[hybrid DFT (HSE06)] CdNbPd2 (P4/mmm) (remark: without LO-TO splitting): top zone-centre optical mode = 219 cm-1
[PET-OMat-S (machine-learned potential)] TaPtIn (F-43m, cubic): cell volume per atom = 20.5 Å³/atom
[r²SCAN+rVV10] Mg₂Pd₃Zn (P4/mmm, tetragonal): E_form = -0.67 eV/atom
[hybrid DFT (HSE06)] NaIn₂GaBr₄ (P2/m, monoclinic), fixed NaIn₂GaI₄ cell: calculated smallest direct gap = 2.684 eV
[MEAM (force field)] B1 AlN, uniaxially strained by -0.8% along [111]: strain energy per atom = 1.059 meV/atom, uniaxial tensile stress (negative in compression) = -4.969 GPa
[hybrid DFT (HSE06)] Ba₃In₂O₆ (I4/mmm, tetragonal), (110) in-plane biaxial strain of +2%, no out-of-plane cell relaxation: calculated E_gap = 2.00 eV; vs experiment: unstrained Ba3In2O6 (tetragonal, I4/mmm): band gap 2.8 eV (powder)
[hybrid DFT (HSE06)] In₄AlP₄Sb (Imm2, orthorhombic): calculated E_gap = 0.96 eV
[r²SCAN+SOC] Cs₂SnGeF₂Br₄ (Pm, monoclinic) (remark: doubtful): mh* (harmonic average over directions) = 1.652 m_e
[WC] Ti₃Ag₅ (Amm2, orthorhombic): average DOS within approximately ±0.4 eV of the Fermi level = 0.938 states/eV per atom, electron spin polarization in an energy window around EF = 8.05 %, maximum local spin moment = 1.143 Bohr magnetons, enthalpy of mixing ΔH_mix with respect to pure P63/mmc titanium and P63/mmc silver = 71.47 meV/atom
[HSEsol] PbSi₅C₄Ge₂ (P3m1, trigonal): calculated E_gap = 0.00 eV
[BEEF-vdW] Rb₂AuBr (P4/mmm, tetragonal) (remark: without LO-TO splitting): top zone-centre optical mode = 91 cm-1
[HISS] CaZr₂Pd₂ (I4/mmm, tetragonal): average DOS within approximately ±0.2 eV of the Fermi level = 0.351 states/eV per atom